Computed values

## ZnMgO₂ in P3m1, neutral vacant Zn site (VZn) (site 1 of 3), supercell of 36 atoms
r2SCAN results
total magnetization of the cell: 2 μ_B
highest spin magnetic moment among all atomic sites: 0.345 μ_B

## M'-YTaO4 in P2/c, H substituting for O (3-fold site), 1 in 16
r2SCAN results
total magnetization of the cell: 1 μ_B
highest spin magnetic moment among all atomic sites: 0.614 μ_B

## Si2CGe in P3m1, N substituting for C, 1 in 9
vdW-DF-cx results
remark: doubtful: it includes the strain energy of another functional's geometry
substitutional energy: -0.55 eV

## Ta₂HfC₃(101̄0) surface in P3̄m1, 11.0 Å thick film
PBE results
remark: doubtful: it includes the strain energy of another functional's geometry
surface energy γ: 3.71 J/m2

## Al₆CuNi₅ in Cmmm
PBEsol results
average volume per atom: 11.9 A^3/atom

## Ni2GeSi in Pmn21
PBEsol results
lowest q = 0 optical phonon frequency ν_opt (minus sign if imaginary): 125.8 cm⁻¹

## WMoO6 in P4/nmm
PBEsol results
a-axis lattice constant: 5.287 Å
lattice parameter c: 7.978 Å

## LaRbS₂ in R3̄m, neutral vacant Rb site (VRb), supercell of 28 atoms
PBE0 results
calculated width of the largest electronic gap close to E_F: 3.498 eV
total magnetization of the cell: 1 μ_B
highest spin magnetic moment among all atomic sites: 0.087 μ_B
measured: LaRbS2 (R-3m): band gap 3.84 eV (doped, band edge in photoluminescence excitation)

## AlGaP₂(112̄0) surface in P3m1, 3.9 Å thick film
PW91 results
E_vac − E_CBM: 3.66 eV

## Cu3Au-type Zn₃Ti(111) surface, 11.1 Å thick film
r2SCAN results
density of states N(E) averaged over approximately E_F ± 0.2 eV: 0.706 states/eV per atom

## AlCu₃(100) surface in Pmmn, 6.4 Å thick film
revPBE results
density of states N(E) averaged over approximately E_F ± 0.2 eV: 0.439 states/eV per atom

## TaTiC, thin film exposing the (112̄0) face, film thickness ~9 Å
PBEsol results
density of states N(E) averaged over approximately E_F ± 0.2 eV: 0.773 states/eV per atom

## Pd
PBE results
remark: doubtful
density of states N(E) averaged over approximately E_F ± 0.4 eV: 1.608 states/eV per atom

## HfZrS4 in C2/m, sheet, 1 layer
optB88-vdW results
ΔE_f: -1.76 eV per atom

## SiC(112̄0) surface in P6₃/mmc, 4.3 Å thick film
PET-OMat-S (machine-learned potential) results
surface energy γ: 2.79 J/m2
measured: SiC (phase not stated): mean surface energy 2.8 J/m² (ceramic)

## HfSiC₂ in R3m, B substitutional on Si (BSi), substitution level 1/7
HSE06 results
calculated width of the largest electronic gap close to E_F: 1.506 eV
calculated energy separation between the highest filled and lowest empty states: 0.000 eV
total magnetization of the cell: 0.997 μ_B
highest spin magnetic moment among all atomic sites: 0.180 μ_B